Computed values

rutile tin(IV) oxide
functional: MS-B86bl
theoretical width of the largest electronic gap close to EF: 1.447 eV
theoretical energy gap between occupied and unoccupied states: 1.447 eV
experiment: band gap = 3.3 eV (powder, diffuse-reflectance absorption edge)

alpha-As2Te3 in C2/m
functional: r2SCAN+D3(BJ)
theoretical width of the largest electronic gap close to EF: 0.536 eV
theoretical energy gap between occupied and unoccupied states: 0.536 eV
experiment: band gap = 1.0 eV (monoclinic, 0 K)

monoclinic Sn2Pt2S7Te in Cm, neutral Sn_Pt defect, 24-site supercell
functional: HSE06
theoretical width of the largest electronic gap close to EF: 1.166 eV
theoretical energy gap between occupied and unoccupied states: 1.166 eV

hexagonal SiO2 (silicon(IV) oxide) in P6_322
functional: HSE06
theoretical width of the largest electronic gap close to EF: 7.316 eV
theoretical energy gap between occupied and unoccupied states: 7.316 eV
experiment: SiO2 (hexagonal, P3121): band gap = 8.9 eV (direct)

cinnabar (mercury(II) sulfide), Sb_Hg defect, substitution level 1/12
functional: rev-vdW-DF2
theoretical width of the largest electronic gap close to EF: 0.219 eV
theoretical energy gap between occupied and unoccupied states: 0.000 eV
experiment: undoped HgS (α (cinnabar, hexagonal), P3121): band gap = 2.0 eV

rhombohedral CaIn2SnO6 in R3, neutral Ca_i defect, 30-site supercell
functional: evGW@r2SCAN
remark: doubtful
theoretical width of the largest electronic gap close to EF: 1.777 eV

Ba3Fe3Si2TaO14 in P321, neutral Ta-on-Si antisite, 46-atom cell
functional: HSE06
remark: not the ground state
theoretical width of the largest electronic gap close to EF: 2.595 eV
theoretical energy gap between occupied and unoccupied states: 0.585 eV
M_tot per cell: 29 Bohr magnetons
maximum spin magnetic moment on a single atom: 3.976 Bohr magnetons

triclinic Cu4P3Se4 in P-1, S_P defect (site 2 of 3), substitution level 1/12
functional: HSE06
remark: doubtful
theoretical width of the largest electronic gap close to EF: 1.063 eV

trigonal SrCoAsO6 in P312, neutral F_i defect, 27-site supercell
functional: HISS
theoretical width of the largest electronic gap close to EF: 2.325 eV
theoretical energy gap between occupied and unoccupied states: 2.325 eV
M_tot per cell: 3 Bohr magnetons
maximum spin magnetic moment on a single atom: 1.119 Bohr magnetons

orthorhombic MgB2C2 in Pnnm, neutral V_Mg defect, 60-site supercell
functional: vdW-DF-cx
theoretical width of the largest electronic gap close to EF: 1.169 eV
theoretical energy gap between occupied and unoccupied states: 0.000 eV

rhombohedral Sc3GaAlN5 in R3m
functional: HSE06
theoretical width of the largest electronic gap close to EF: 1.784 eV
theoretical energy gap between occupied and unoccupied states: 1.784 eV

CdZn2SeTe2 in C222, Cl substituting for Se, 1 in 4
functional: HSE06
theoretical width of the largest electronic gap close to EF: 0.855 eV
theoretical energy gap between occupied and unoccupied states: 0.000 eV